DFT results

| crystal | space group | system | method | remark | result | observed |
|---|---|---|---|---|---|---|
| K2PdCl4 | P4/mmm | +3.6% biaxial strain in the (100) plane | DFT (PBEsol) | - | atomic volume 30.2 Å3/atom | unstrained K2PdCl4 (P4/mmm): volume 28.77 Å³/atom (diffraction) |
| Sr2PtO2S2 | Imm2 | -0.5% uniaxial strain along [001] | DFT (PBEsol) | doubtful | density of states N(E) averaged over approximately EF ± 0.2 eV 0.169 states/eV per atom | - |
| 2H-tungsten(IV) selenide | P6₃/mmc, no. 194 | -1.2% strain applied along the [0001] axis | GFN1-xTB (tight binding) | without LO-TO splitting | top zone-centre optical mode 311 cm^-1 | unstrained WSe2 (P63/mmc): highest zone-centre phonon 310 cm⁻¹ (resonant Raman scattering) |
| Li7Pb2 | Cmmm | +0.75% uniaxial strain along [100] | r2SCAN meta-GGA | - | atomic volume 18.5 Å3/atom | unstrained Li7Pb2 (P-3m1): volume 18.66 Å³/atom (diffraction) |
| SrPbPI | Pmm2, no. 25 | - | DFT-LDA | doubtful: the gap is so narrow that the bands may be crossed or inverted | theoretical lowest direct bandgap 1.019 eV | - |
| ScCdInO₄ | R3m, no. 160 | biaxial ε∥ = +1.6%, (0001) plane | SevenNet-l3i5+D3(BJ) (machine-learned potential) | - | ΔE vs. the undeformed cell 5.330 meV atom⁻¹; mean in-plane stress (negative in compression) 3.727 GPa | - |
| hcp gold | P6₃/mmc, no. 194 | - | DFT (PBEsol) | - | density ρ 19.24 g/cc; a-axis lattice constant 2.859 Å; unit-cell parameter c 4.802 Å | a = 2.9, c = 4.88 Å (diffraction); Au (native gold, Fm-3m): density 19.3 g/cm³ |
| Sn₃S₂Se₄ | P3m1, no. 156 | -0.75% strain applied along the [1-100] axis | PBE+D3(BJ) | - | direction-averaged hole mass mh (harmonic mean) 0.607 mₑ; ΔE vs. the undeformed cell 0.425 meV atom⁻¹; tension-positive uniaxial stress -0.733 GPa | - |